{"formula": "monoclinic RhAsP(001) slab", "sg": "#4", "case": "t_film = 13.7 Å", "xc": "r2SCAN", "calculated bandgap [eV]": 0.00}
{"formula": "tetragonal Rb2CdF2Cl2", "sg": "#139", "xc": "PBEsol", "calculated bandgap [eV]": 3.71}
{"formula": "orthorhombic SrMgAu intermetallic", "sg": "#62", "case": "(010) surface plane, t_film = 8.9 Å", "xc": "HSE06", "calculated bandgap [eV]": 0.00}
{"formula": "SrLaIn intermetallic", "case": "(10-10) film, about 10 Å thick, with neodymium in place of the outermost lanthanum", "xc": "PBEsol", "calculated bandgap [eV]": 0.00}
{"formula": "LuFeNO", "sg": "P4/mmm", "xc": "r2SCAN", "calculated bandgap [eV]": 0.00}
{"formula": "Cd2Hg2SSe3", "sg": "Amm2", "xc": "B1WC", "calculated bandgap [eV]": 0.67}
{"formula": "tetragonal UPTe(100) slab", "sg": "#139", "case": "t_film = 6.0 Å", "xc": "HSE06", "calculated bandgap [eV]": 0.00}
{"formula": "tetragonal AgZnAsO4(100) slab", "sg": "#82", "case": "t_film = 7.5 Å", "xc": "HISS+SOC", "calculated bandgap [eV]": 3.69}
{"formula": "Ta3Mo8", "sg": "C2/m", "case": "(110) surface, 8.3 Å film", "xc": "SG4", "calculated bandgap [eV]": 0.00}
{"formula": "Ca2Pd6Ge3", "sg": "P-62m", "case": "(10-10) surface, 12.6 Å film", "xc": "HSE06", "calculated bandgap [eV]": 0.00}
{"formula": "Zr5RuCo4", "sg": "P4/mmm", "case": "(110) surface, 6.7 Å film", "xc": "HSE06", "calculated bandgap [eV]": 0.00}
{"formula": "Ta4WMn5", "sg": "P4/mmm", "case": "(101) surface, 11.8 Å film", "xc": "HSE12", "calculated bandgap [eV]": 0.00}
{"formula": "ZrAuGa", "sg": "P-6m2", "case": "(11-20) surface, 6.5 Å film", "xc": "HISS", "calculated bandgap [eV]": 0.00}
{"formula": "Y5Sc3C2N2S4", "sg": "Cm", "xc": "HSE06", "calculated bandgap [eV]": 0.00}
{"formula": "Mg2C3", "sg": "Pnnm", "case": "(100) surface, 10.5 Å film", "xc": "HSE06", "calculated bandgap [eV]": 2.04}
{"formula": "Sr3Al2Ge2", "case": "(010) film, about 7 Å thick, with Ga for the outermost Al", "xc": "AM05", "calculated bandgap [eV]": 0.00}
{"formula": "TiNiSi", "sg": "P-62m", "case": "(10-10) surface, 10.5 Å film", "xc": "HSE06", "calculated bandgap [eV]": 0.00}
{"formula": "tetragonal ruthenium iridium silicide Ru2IrSi3(110) slab", "sg": "#123", "case": "t_film = 10.4 Å", "xc": "HSEsol", "calculated bandgap [eV]": 0.00}
{"formula": "hexagonal calcium lanthanum nickel germanide CaLaNi4Ge2", "sg": "#187", "xc": "HSE06", "calculated bandgap [eV]": 0.00}
{"formula": "rhombohedral cadmium chloride CdCl2", "sg": "#166", "xc": "r2SCAN+D3(BJ)", "calculated bandgap [eV]": 4.11, "experiment": "band gap 6.4 eV (single crystal, near-normal-incidence reflectance)"}
{"formula": "HfPtCuIn", "sg": "F-43m", "case": "(110) surface, 4.6 Å film", "xc": "HSEsol+SOC", "calculated bandgap [eV]": 0.00}
{"formula": "MgCd3Zn2Te4S2", "sg": "Cm", "xc": "LC-ωPBE", "calculated bandgap [eV]": 6.74}
{"formula": "BaSrAgSb", "sg": "F-43m", "xc": "HSE06", "calculated bandgap [eV]": 0.43}
{"formula": "MnFeGa", "sg": "I4mm", "case": "(110) surface, 7.3 Å film", "xc": "HSE06", "calculated bandgap [eV]": 0.00}
{"formula": "tetragonal RhSn2 intermetallic", "sg": "#140", "case": "(101) surface plane, t_film = 4.2 Å", "xc": "PBEsol", "calculated bandgap [eV]": 0.00, "experiment": "bulk RhSn2 (C16, I4/mcm): band gap 0 eV (a metal, no gap)"}
{"formula": "NiTeO4", "sg": "Imma", "case": "(110) surface, 8.5 Å film", "xc": "HSE06", "remark": "not the ground state", "calculated bandgap [eV]": 1.82}
{"formula": "tetragonal magnesium platinum arsenide Mg2Pt5As2", "sg": "#123", "xc": "HSE03", "calculated bandgap [eV]": 0.00}
{"formula": "YCoSn", "sg": "Pnma", "case": "(100) surface, 7.2 Å film", "xc": "HSE06", "remark": "doubtful", "calculated bandgap [eV]": 0.35}
{"formula": "Sc2InN", "sg": "P63/mmc", "case": "(10-10) surface, 5.6 Å film", "xc": "HSE06", "calculated bandgap [eV]": 0.00}
{"formula": "tetragonal MnPdNiGa intermetallic", "sg": "#119", "case": "(100) surface plane, t_film = 5.7 Å", "xc": "r2SCAN", "calculated bandgap [eV]": 0.00}
{"formula": "orthorhombic lead calcium zinc sulfide PbCaZnS3", "sg": "#63", "xc": "GLLB-SC", "calculated bandgap [eV]": 3.52}
{"formula": "monoclinic yttrium gold germanide Y3Au2Ge4(010) slab", "sg": "#12", "case": "t_film = 8.7 Å", "xc": "LDA", "calculated bandgap [eV]": 0.00}